DFT results

formula & symmetry & system & functional & remark & volume [Å³ per atom] & measured \\
\hline
Sr$_4$Ru$_2$CoNiSi$_4$ & C2, monoclinic & - & r²SCAN & - & 24.2 & - \\
Ni$_4$B & R$\bar{3}$m, rhombohedral & - & r²SCAN & - & 10.0 & - \\
CoNiV$_4$Se$_8$ & P$\bar{1}$, triclinic & at p = 5 GPa & PET-OMAD-S (machine-learned potential) & - & 15.5 & - \\
InAl$_4$NSb$_4$ & I$\bar{4}$, tetragonal & at p = 1 GPa & r²SCAN & - & 24.5 & - \\
InSbTe2 & C2/m & at 1 GPa & r²SCAN & - & 36.4 & - \\
Rb$_2$O (rubidium oxide) & I4$_1$/amd, tetragonal & - & GAM & - & 30.2 & Rb2O (Fm-3m): volume 25.52 Å³/atom (diffraction) \\
Mo$_2$Re$_2$FeCoGa$_2$ & P$\bar{4}$m2, tetragonal & - & PET-OMat-S (machine-learned potential) & - & 14.0 & - \\
MgSc$_4$Ag$_2$Zn & R$\bar{3}$m, rhombohedral & - & HSE & - & 20.5 & - \\
Fe$_2$PtAl$_3$ & P4/mmm, tetragonal & +1% [100] uniaxial strain & GGA-PBEsol & - & 12.3 & - \\
PbAu2SiSe4 & I222 & - & GGA-PBEsol & doubtful: it relaxed to a cell whose proportions differ from the given one's by over 8% & 25.3 & - \\
MgCd$_2$Te$_3$ & C2, monoclinic & - & GGA-PBEsol & - & 30.0 & - \\
AgGaSe$_2$ (silver gallium selenide) & P$\bar{4}$m2, tetragonal & - & r²SCAN & - & 24.8 & AgGaSe2 (I-42d): volume 24.26 Å³/atom (diffraction) \\